Calculated properties

| Compound | Space group | Case | Theory | Result | expt. |
|---|---|---|---|---|---|
| TiTaCr4 | #216 | ε_biax = -2% in the (110) plane | SCAN+rVV10 | mean density of states in a window of roughly ±0.2 eV centred on EF 0.573 states/eV per atom; ΔE vs. the undeformed cell 12.15 meV per atom; half-trace of the in-plane stress tensor (compression negative) -7.364 GPa | - |
| In5N4As | #119 | - | N12 | mean density of states in a window of roughly ±0.2 eV centred on EF 0.144 states/eV per atom | - |
| SrPdZn4 | #187 | - | MS-PBEl | mean density of states in a window of roughly ±0.2 eV centred on EF 0.514 states/eV per atom | - |
| A15 Cr3Si | - | ε_biax = -3.6% in the (001) plane | revTPSS | mean density of states in a window of roughly ±0.2 eV centred on EF 0.618 states/eV per atom; ΔE vs. the undeformed cell 59.54 meV per atom; half-trace of the in-plane stress tensor (compression negative) -25.33 GPa | - |
| CrCuTe4 | #10 | - | r2SCAN meta-GGA | mean density of states in a window of roughly ±0.2 eV centred on EF 0.285 states/eV per atom; near-EF spin polarization -23.31 %; largest local spin magnetic moment μ_spin 3.172 Bohr magnetons | - |
| Hf3TiCN3 | #47 | - | GGA-PBEsol | mean density of states in a window of roughly ±0.2 eV centred on EF 0.357 states/eV per atom; Voigt–Reuss–Hill shear modulus 184.7 GPa; modulus of elasticity (Hill average) 452.0 GPa; polycrystalline Poisson's ratio ν (Hill average) 0.223; vL (polycrystal) 6.617 km s⁻¹; transverse sound velocity vt of the polycrystalline aggregate 3.949 km s⁻¹ | - |
| TiRhPtIn | #119 | lattice fixed to that of ScRhPtIn | r2SCAN meta-GGA | mean density of states in a window of roughly ±0.2 eV centred on EF 0.688 states/eV per atom; mean Fermi speed 2.260 10⁵ m/s; Drude plasma energy ħω_p averaged over directions 2.377 eV; intraband plasma frequency ωp (E ∥ c) 3.136 eV; direction-averaged resistivity scaling figure of merit (ρ0λ) 27.66 10⁻¹⁶ Ω m²; c-axis resistivity scaling figure of merit (ρ0λ) 19.10 10⁻¹⁶ Ω m² | - |
| Zr2Ir3Al2 | #166 | lattice fixed to that of Zr2Ir3In2 | optB88-vdW | mean density of states in a window of roughly ±0.2 eV centred on EF 0.359 states/eV per atom | - |
| Zr8In | #139 | - | TM | mean density of states in a window of roughly ±0.2 eV centred on EF 1.092 states/eV per atom | - |
| tetragonal BaNi2As2 | I4/mmm | - | r2SCAN meta-GGA | mean density of states in a window of roughly ±0.2 eV centred on EF 0.711 states/eV per atom; Drude plasma energy ħω_p averaged over directions 4.566 eV; basal-plane Drude plasma energy ħω_p 5.237 eV; intraband plasma frequency ωp (E ∥ c) 2.772 eV; direction-averaged resistivity scaling figure of merit (ρ0λ) 11.71 10⁻¹⁶ Ω m²; ρλ perpendicular to the c-axis 9.000 10⁻¹⁶ Ω m² | plasma energy = 4.33 eV (roughly, in the basal plane, from the sum rule up to 7,500 cm⁻¹, at 300 K, by optical reflectance, on a single crystal), plasma energy = 4.33 eV (single crystal, in the basal plane, 300 K, reflectance) |
| NiAs-type TiSe | - | ε_biax = +1% in the (11-20) plane | DFT-LDA | mean density of states in a window of roughly ±0.2 eV centred on EF 0.649 states/eV per atom; ΔE vs. the undeformed cell 2.403 meV per atom; half-trace of the in-plane stress tensor (compression negative) 2.499 GPa | - |
| SrPdMg | P-6m2 | - | BLYP | mean density of states in a window of roughly ±0.2 eV centred on EF 0.446 states/eV per atom; mean Fermi speed 6.275 10⁵ m/s | - |
| NbCr3 | Immm | - | HSE12s | mean density of states in a window of roughly ±0.2 eV centred on EF 0.521 states/eV per atom; mean Fermi speed 5.494 10⁵ m/s | - |
| TaBSe | #166 | - | HSEsol | mean density of states in a window of roughly ±0.2 eV centred on EF 0.157 states/eV per atom | - |
| V2CGa MAX phase | - | - | SOGGA11 | mean density of states in a window of roughly ±0.2 eV centred on EF 0.639 states/eV per atom | - |
| Ta4Nb2C3 | #157 | - | GGA-PBEsol | mean density of states in a window of roughly ±0.2 eV centred on EF 0.281 states/eV per atom; Voigt–Reuss–Hill shear modulus 136.9 GPa; modulus of elasticity (Hill average) 349.4 GPa; second-order elastic constant C11 473.7 GPa; second-order elastic constant C12 160.7 GPa; second-order elastic constant C13 144.2 GPa | - |
| BaMgAu2Ga2 | #164 | - | r2SCAN+D3(BJ) | mean density of states in a window of roughly ±0.2 eV centred on EF 0.404 states/eV per atom | - |
| YNi4Ge | #65 | - | GGA-PBEsol | mean density of states in a window of roughly ±0.2 eV centred on EF 0.651 states/eV per atom; Voigt–Reuss–Hill shear modulus 73.60 GPa; modulus of elasticity (Hill average) 192.2 GPa; polycrystalline Poisson's ratio ν (Hill average) 0.306; vL (polycrystal) 5.697 km s⁻¹; transverse sound velocity vt of the polycrystalline aggregate 3.013 km s⁻¹ | - |
| Hf3ZrRh2 | #123 | lattice fixed to that of Hf3TaRh2 | GGA-PBEsol | mean density of states in a window of roughly ±0.2 eV centred on EF 0.773 states/eV per atom; Drude plasma energy ħω_p averaged over directions 4.404 eV; basal-plane Drude plasma energy ħω_p 4.881 eV; intraband plasma frequency ωp (E ∥ c) 3.245 eV; direction-averaged resistivity scaling figure of merit (ρ0λ) 11.39 10⁻¹⁶ Ω m²; ρλ perpendicular to the c-axis 9.302 10⁻¹⁶ Ω m² | - |
| CaGa3Ge | #8 | - | mBEEF | mean density of states in a window of roughly ±0.2 eV centred on EF 0.272 states/eV per atom | - |
| BaAg2Si2 | #139 | - | GGA-PBEsol | mean density of states in a window of roughly ±0.2 eV centred on EF 0.366 states/eV per atom; Voigt–Reuss–Hill shear modulus 43.41 GPa; modulus of elasticity (Hill average) 110.0 GPa; second-order elastic constant C11 129.2 GPa; second-order elastic constant C12 40.74 GPa; second-order elastic constant C13 60.12 GPa | - |
| TaRu3Ge2 | #123 | uniaxially strained by +1.6% along [001] | vdW-DF3-opt1 | mean density of states in a window of roughly ±0.2 eV centred on EF 0.608 states/eV per atom | - |
| ZrPtAl | #189 | - | SOGGA | mean density of states in a window of roughly ±0.2 eV centred on EF 0.420 states/eV per atom | - |
| Zr5Co | #123 | lattice fixed to that of Ti5Co | GGA-PBEsol | mean density of states in a window of roughly ±0.2 eV centred on EF 0.876 states/eV per atom | - |
| Nb2Ni3Co | #166 | at 5 GPa | GGA-PBEsol | mean density of states in a window of roughly ±0.2 eV centred on EF 1.519 states/eV per atom | - |
| Au2AgCu | #65 | - | GGA-PBEsol | mean density of states in a window of roughly ±0.2 eV centred on EF 0.280 states/eV per atom; mean Fermi speed 10.96 10⁵ m/s; Voigt–Reuss–Hill shear modulus 39.27 GPa; modulus of elasticity (Hill average) 108.8 GPa; Drude plasma energy ħω_p averaged over directions 8.021 eV; direction-averaged resistivity scaling figure of merit (ρ0λ) 9.380 10⁻¹⁶ Ω m² | - |
| CaIrSn | #129 | - | MS-B86bl | mean density of states in a window of roughly ±0.2 eV centred on EF 0.502 states/eV per atom | - |
| Ti2GaN | #166 | - | GGA-PBEsol | mean density of states in a window of roughly ±0.2 eV centred on EF 0.430 states/eV per atom; mean Fermi speed 3.155 10⁵ m/s; Voigt–Reuss–Hill shear modulus 103.5 GPa; modulus of elasticity (Hill average) 257.3 GPa; Drude plasma energy ħω_p averaged over directions 3.611 eV; basal-plane Drude plasma energy ħω_p 3.568 eV | - |
| Ta2MoAsP2 | #38 | - | HSE06 hybrid DFT | mean density of states in a window of roughly ±0.2 eV centred on EF 0.382 states/eV per atom | - |
| SmIrPt | #74 | - | r2SCAN+SOC | mean density of states in a window of roughly ±0.2 eV centred on EF 1.236 states/eV per atom; largest local spin magnetic moment μ_spin 5.251 Bohr magnetons; largest magnitude of the atomic orbital moment μL 0.609 Bohr magnetons | - |
| RhAl3 | #15 | - | r2SCAN+SOC | mean density of states in a window of roughly ±0.2 eV centred on EF 0.362 states/eV per atom | - |
| Ta2Nb3CN4 | #156 | - | DFT-LDA | mean density of states in a window of roughly ±0.2 eV centred on EF 0.294 states/eV per atom | - |